Simulation summary

MACE-MPA-0 (machine-learned potential) gives Ba2RuTaO6 [Fm-3m] (remark: without LO-TO splitting) a highest zone-center phonon of 721 cm⁻¹.

PET-OMat-S+D3(BJ) (machine-learned potential) gives Bi2TiWO8 [C2] ([010] axis strained uniaxially by +2.4%) an energy relative to the unstrained cell of 2.828 meV/atom and a uniaxial stress, positive in tension of 2.774 GPa.

PBE+D3(BJ) gives Al2SeS [P-6m2] a density of 2.985 g/cm³ and a mean distance to the nearest neighbour of 2.384 Å.

r²SCAN gives Cd3Zn5S8 [P3m1] ([1-100] axis strained uniaxially by +3%) a theoretical band gap of 1.69 eV.

HSE06@PBE gives Hf5S2Se8 [P-3m1] (ordered P-3m1 structure with 10% unlike-atom pairs) a theoretical band gap of 1.01 eV. Measurements on HfS0.4Se1.6 (alloy, CdI2-type layered hexagonal, P-3m1) find a band gap of 1.35 eV (300 K, optical absorption).

r²SCAN predicts that RuTiO4 [Cmmm] (remark: doubtful) has a volume of 10.6 Å³ per atom.

GGA-PBEsol predicts that HfTiO4 [I-4m2] (-2.4% biaxial strain parallel to (001)) has a lattice constant a of 3.785 Å, a lattice constant c of 10.38 Å, a density of 6.485 g/cm³, a mean distance to the nearest neighbour of 1.964 Å, a shortest distance from Hf to its first shell of neighbours of 1.987 Å and a longest distance from Hf to its first shell of neighbours of 2.164 Å. Experiment gives unstrained HfTiO4 (Pbcn) a density of 7.21 g/cm³.

vdW-DF-cx gives HgSnSeTe [P4/mmm] (cell parameters taken from PbSnSeTe) a density of states within about 0.2 eV of the Fermi level of 0.315 states/eV per atom and a mean Fermi velocity of 6.008 10⁵ m/s.

PET-MAD-S 1.6 (machine-learned potential) gives CdP2 [Pa-3] a formation energy of 0.16 eV per atom.

GGA-PBEsol predicts that ScPb2SbO6 [Fm-3m] (+3% biaxial strain parallel to (001)) has an energy relative to the unstrained cell of 21.16 meV/atom and a mean in-plane stress, positive in tension of 8.150 GPa.

LDA gives In3GaTe2Se2 [P3m1] (+1.6% biaxial strain parallel to (0001)) a volume of 30.8 Å³ per atom.

LDA predicts that HfTiTe4 [Pc] has a formation energy of -0.57 eV per atom.